## TiNbRu2 (P4/mmm, tetragonal)
LDA results
density of states within about 0.4 eV of the Fermi level: 0.830 states/eV per atom

## BiSbSeTe2 (P2/m, monoclinic)
r²SCAN+D3(BJ) results
mean spacing of the layers: 10.21 Å

## InBi, film, in (100) orientation,, ~10 Å thick, outermost Bi replaced by As
PBEsol+D3(BJ) results
density of states within about 0.2 eV of the Fermi level: 0.290 states/eV per atom

## Mg6S3Te2Se (P31m, trigonal)
PBE results
volume: 27.1 Å³ per atom

## MnPtSeS3, nanosheet
LDA results
remark: doubtful
ionization potential: 6.30 eV

## 2H-WTe2, nanosheet, N = 2 layers
LDA results
ionization potential: 4.83 eV

## Ti2AlN (Cmcm, orthorhombic), neutral Al vacancy (V(Al)), biaxial ε_∥ = -0.5%, (10-10) plane in the ordered lattice's basis, cell size 32 atoms, μ_i at pure-element values
r²SCAN+rVV10 results
remark: doubtful: it includes the strain energy of another functional's geometry
defect formation energy: 3.40 eV

## TaSe2 (C2/m), sheet, 1 layer
PBE+D3(BJ) results
work function: 4.87 eV
experiment: TaSe2 (P63/mmc): work function 5.5 eV (film, 4 layers, in-situ ultraviolet photoemission)

## rhombohedral MoS2, nanosheet, N = 4 layers
LDA results
remark: doubtful
ionization potential: 5.27 eV
experiment: MoS2 (2H monolayer, P63/mmc): ionisation energy 6.02 eV (monolayer, UPS)

## 1T-TiSe2 (P-3m1), sheet, 1 layer
PBE+D3(BJ) results
mean distance to the nearest neighbour: 2.549 Å
height between the outermost atoms: 3.137 Å
lattice constant a: 3.480 Å

## BaMg2Bi2 (P-3m1, trigonal), biaxially strained by +1.5% in the (0001) plane
PBE results
lattice constant a: 4.993 Å
lattice constant c: 8.257 Å
experiment: unstrained BaMg2Bi2 (Al2CaSi2 type, P-3m1): a = 4.86, c = 8.22 Å (X-ray diffraction)

## Ta2NbV3N6 (P-6, hexagonal)
PBEsol results
density of states within about 0.4 eV of the Fermi level: 0.241 states/eV per atom
energy of mixing from TaVN2 and NbVN2 in the P-6 structure: 0.265 meV/atom

## D023 ZrAl3 (1 0 0) surface, 4.0 Å thick
PBEsol results
density of states within about 0.2 eV of the Fermi level: 0.637 states/eV per atom

## Si3GeSn2 (Imm2), (100) surface, 4.1 Å film, hydrogen-capped
PBEsol results
surface energy relative to the bulk and H2 molecules: 0.263 J/m²

## CoFe (11-20) surface (P-6m2, hexagonal), 7.3 Å thick
PBEsol results
net moment: 2.24 μB per atom

## Tl2WCl6 (Fm-3m, cubic), neutral H in an interstitial position (H(i)), supercell size: 36 atoms
r²SCAN+SOC results
remark: doubtful
density of states within about 0.4 eV of the Fermi level: 0.705 states/eV per atom

## ordered PdGe0.5Si0.5 (1 1 0) surface (P4/mmm, tetragonal), 8.6 Å thick
PET-MAD-S 1.6 (machine-learned potential) results
surface energy: 0.78 J/m²

## MnCoNi2B2 (Fmm2), (110) surface, 7.2 Å film
PBEsol results
mean distance to the nearest neighbour: 2.017 Å
distance between the film's outermost nuclei: 6.274 Å
shortest distance between two atoms: 1.936 Å

## Al3B2P2As3 (11-20) surface (R3m, rhombohedral), 7.5 Å thick
PBE results
electron affinity: 4.41 eV

## Sn2Si3CGe4 (0 1 0) surface (Cm, monoclinic), 5.8 Å thick
PET-OMat-S (machine-learned potential) results
surface energy: 0.64 J/m²

## ordered InSe0.5S0.5 (P63mc, hexagonal), nanosheet, N = 3 layers
PET-MAD-S 1.6+D3(BJ) (machine-learned potential) results
cleavage energy: 0.32 J/m²

## ordered Sn0.5Ge0.25Si0.25 (11-20) surface (R3m, rhombohedral), slab thickness 8.7 Å, H-passivated
HSE06 results
calculated band gap: 1.51 eV

## cubic GeTe (Fm-3m, cubic)
PBEsol results
lattice constant a: 5.904 Å
experiment: a = 6.01 Å (β, rock-salt, high-temperature phase, stable above 630-700 K)

## AlGa3B2P6 (Pm), neutral P-on-Ga antisite (site 3 of 3), 24-atom cell
PBE results
remark: doubtful
net spin moment of the cell: 0.146 μB
largest spin moment on one atom: 0.040 μB

## Bi2Se3 (1 0 0) surface (Pnma, orthorhombic), 17.5 Å thick
r²SCAN+rVV10 results
remark: doubtful: it includes the strain energy of another functional's geometry
surface energy: 0.24 J/m²

## Pt2SSe2Te (P3m1, trigonal), nanosheet, N = 3 layers
vdW-DF-cx results
remark: doubtful
work function: 4.87 eV

## AgGaTe2 (I-42d), Pb substituting for Ga, 1 in 8
r2SCAN results
lattice constant a: 6.426 Å
lattice constant c: 12.24 Å
mean distance from the doped site to its 4 nearest neighbours: 2.982 Å
change in volume per atom: 2.692 %

## TiNiSi2 (Pmmm), Co substituting for Ni, 1 in 8
AM05 results
density of states within about 0.4 eV of the Fermi level: 0.528 states/eV per atom

## CoNi2Si6 (1 0 0) surface (I4/mmm, tetragonal), 3.8 Å thick
r2SCAN results
work function: 4.54 eV

## WVS4 (P-6m2, hexagonal), P atom occupying a S lattice site (P(S)) (next to 3 W), doped with 6.25% phosphorus
PBE+D3(BJ) results
lattice constant a: 3.156 Å
lattice constant c: 11.67 Å
mean distance from the doped site to its 3 nearest neighbours: 2.422 Å
change in volume per atom: -0.923 %

## C (Fmmm, orthorhombic), nanosheet, 1-layer
SevenNet-l3i5 (machine-learned potential) results
remark: doubtful: it includes the strain energy of another functional's geometry
cleavage energy: -0.06 J/m²

## Ti2PBr (P-6m2, hexagonal)
PBE results
shear modulus (Hill average): 60.62 GPa
Young's modulus (Hill average): 148.8 GPa
elastic constant C11: 153.7 GPa
elastic constant C12: 62.31 GPa
elastic constant C13: 51.93 GPa
elastic constant C33: 178.6 GPa